| formula | space group | system | theory | remark | result | measured |
|---|---|---|---|---|---|---|
| CoCuBr2I2 | No. 1 | - | r2SCAN | - | electronic density of states near the Fermi level (within about 0.4 eV) 0.831 states/eV per atom; isotropic shear modulus μ (Hill approximation) 4.48 GPa; modulus of elasticity (Hill average) 11.43 GPa; maximum local spin moment 2.510 Bohr magnetons; Poisson's ratio (Hill) 0.277; longitudinal acoustic velocity (polycrystalline average) 1.785 km/s | - |
| C2Cl16Si6 | P-1 | at 1.5 GPa | r2SCAN+D3(BJ) | doubtful | mh* (harmonic average over directions) 2.971 m_e | - |
| Zn2Sc2SiGe | No. 187 | - | PET-OMat-S (machine-learned potential) | - | ΔHf -0.52 eV per atom | - |
| In6BAs7 | No. 160 | - | PET-MAD-S 1.6 (machine-learned potential) | - | isotropic shear modulus μ (Hill approximation) 23.83 GPa; modulus of elasticity (Hill average) 62.91 GPa; elastic tensor component C11 85.23 GPa; elastic tensor component C12 46.38 GPa; elastic tensor component C13 34.75 GPa; elastic tensor component C33 125.8 GPa | - |
| Al3Ti3CN5 | No. 156 | - | HSE06 | - | electronic density of states near the Fermi level (within about 0.4 eV) 0.137 states/eV per atom | - |
| BaV3O8 | C2/m | +2% biaxial strain in the (001) plane, other dimensions held | PBEsol | doubtful: the average over energy may be far from the value at the Fermi level itself, and can even change the other way | electronic density of states near the Fermi level (within about 0.4 eV) 0.306 states/eV per atom | - |
| Fe5B2Ga | I4/mcm | - | PBEsol | - | ΔHf -0.25 eV per atom | - |
| Mo2HfS8 | No. 164 | - | GLLB-SC | - | theoretical VBM–CBM gap 1.16 eV | - |
| LuNaTe2 | No. 166 | - | HSE06 | - | ΔHf -1.48 eV per atom | - |
| Mg2Pu | No. 227 | - | LDA | - | theoretical VBM–CBM gap 0.00 eV | - |
| bismuthyl fluoride | - | free-standing 2D crystal | HSE06@PBE | - | electron affinity χ 2.76 eV | - |
| GaIn2Mg3Ca3 | No. 189 | - | AM05 | - | ΔHf -0.34 eV per atom | - |
| SnCaC2O6 | No. 148 | +3% (0001) biaxial strain, out-of-plane dimension fixed | HSE06 | - | theoretical minimum direct band gap 4.981 eV; mh* (harmonic average over directions) 2.676 m_e; strain-induced change in total energy 12.37 meV per atom; ⟨σ∥⟩ (tension positive) 5.108 GPa | - |
| CdAgCsS2 | No. 119 | - | GW (G0W0@r2SCAN) | - | energy at which optical absorption first reaches 10 per micrometre 3.401 eV; 589 nm reflectivity 16.86 %; refractive index n (λ = 589 nm) 2.393; optical constant k at λ = 589 nm 0.003; refractive index n (λ = 193 nm) 2.421; optical constant k at λ = 193 nm 1.098 | - |
| ferroelectric orthorhombic zirconium(IV) oxide | - | +4.5% [010]/[100] shear strain | HSE06 | - | electron effective mass m* 1.80 m_e | - |
| NiCe | No. 63 | uniaxially strained by -0.5% along [010] | PBEsol | - | atomic volume 19.1 Å3/atom | - |
| Li4SiGeS6 | Cm | +1.5% biaxial strain in the (001) plane | PET-MAD-S 1.6 (machine-learned potential) | - | strain-induced change in total energy 2.224 meV per atom; ⟨σ∥⟩ (tension positive) 1.146 GPa | - |
| silver tetracyanoborate | No. 215 | uniaxially strained by -1.6% along [001] | HSE06 | - | ρ 1.915 g/cm³; average nearest-neighbor distance ⟨dNN⟩ 1.306 Å; shortest C–X distance (X in the first shell) 1.151 Å; longest C–neighbour distance in the first coordination sphere 1.151 Å; average transverse strain 0.741 % | unstrained AgBC4N4 (cubic, P-43m): density 1.964 g/cm³ (X-ray density) |
| Ti3WCN2 | Imm2 | - | RPA@r2SCAN | - | ΔHf -1.07 eV per atom | - |
| SnMoSSe3 | No. 8 | - | r2SCAN+rVV10 | - | atomic volume 23.5 Å3/atom | - |
| HgMg4Se2Te3 | R3m | +1.6% uniaxial strain along [11-20] | r2SCAN | - | atomic volume 31.2 Å3/atom | - |
| BiRh2AsS2 | No. 4 | - | r2SCAN | - | atomic volume 18.1 Å3/atom | - |
| Rh2GeAs | No. 26 | - | rev-vdW-DF2 | - | electronic density of states near the Fermi level (within about 0.2 eV) 0.194 states/eV per atom | - |
| TiZrHfSe6 | No. 8 | +2% [100] uniaxial strain, lateral dimensions fixed | HSE06+D3 | - | theoretical VBM–CBM gap 0.78 eV | - |
| Ti2SSeTe2 | No. 160 | - | optB88-vdW | doubtful: it includes the strain energy of another functional's geometry | ΔHf -0.93 eV per atom | - |
| SnPb2Si13 | P-42m | -1.2% biaxial strain in the (001) plane | HSE06 | - | theoretical minimum direct band gap 0.173 eV | - |
| cadmium metatitanate | No. 62 | uniaxially strained by +1.6% along [001] | M08-SO | - | theoretical VBM–CBM gap 6.89 eV | unstrained CdTiO3 (Pnma): band gap 2.8 eV (powder, diffuse reflectance) |
| ScB6As7 | R3 | on the lattice of AlB6As7 | PBEsol | - | theoretical VBM–CBM gap 0.89 eV | - |
| Hg3CdS4 | No. 215 | - | MACE-MPA-0+D3(BJ) (machine-learned potential) | - | atomic volume 25.9 Å3/atom | - |
| SnMg2Se4 | No. 121 | - | r2SCAN | - | electron effective mass m* 0.30 m_e | - |
| Ni2Fe | No. 164 | - | PBEsol | - | electronic density of states near the Fermi level (within about 0.2 eV) 0.903 states/eV per atom; average band velocity magnitude at EF 3.436 10⁵ m/s; spin polarization near the Fermi level -51.32 %; maximum local spin moment 2.397 Bohr magnetons; MAE (positive for easy axis) 0.103 meV per atom; Ku 1.556 MJ/m³ | - |
| MnZrTe4 | No. 164 | using the TiMnTe4 cell parameters | MGGAC | - | electronic density of states near the Fermi level (within about 0.2 eV) 0.384 states/eV per atom; spin polarization near the Fermi level 56.02 %; maximum local spin moment 3.648 Bohr magnetons | - |